formula	symmetry	case	experiment	method	volume [Å³ per atom]
TaWAs2Cl2	P-6m2	-	-	optB88-vdW	19.5
hafnium tungsten oxide (HfWO₅)	No. 6	-	-	CHGNet 0.3.0 (machine-learned potential)	14.2
2H-SiC	No. 186	at 15 GPa	SiC (P63mc) at ambient pressure: volume = 10.34 Å³/atom (diffraction)	GFN1-xTB (tight binding)	10.6
TiTa intermetallic	No. 156	at 3 GPa	-	PET-OMat-S (machine-learned potential)	17.7
ordered Mg₀.₅Zn₀.₅O	No. 160	(0001) biaxial strain, ε = -1.6%	-	GGA-PBE	12.0
ordered In₀.₅Ga₀.₅Se	No. 186	-	-	PBE+D3(BJ)	26.8
cadmium mercury zinc telluride (Cd₂HgZnTe₄)	No. 156	P3m1-ordered, unlike-pair fraction 40%	-	SevenNet-l3i5 (machine-learned potential)	34.9
nickel zinc nitride (Ni₃ZnN)	No. 221	-	-	GGA-PBE	10.7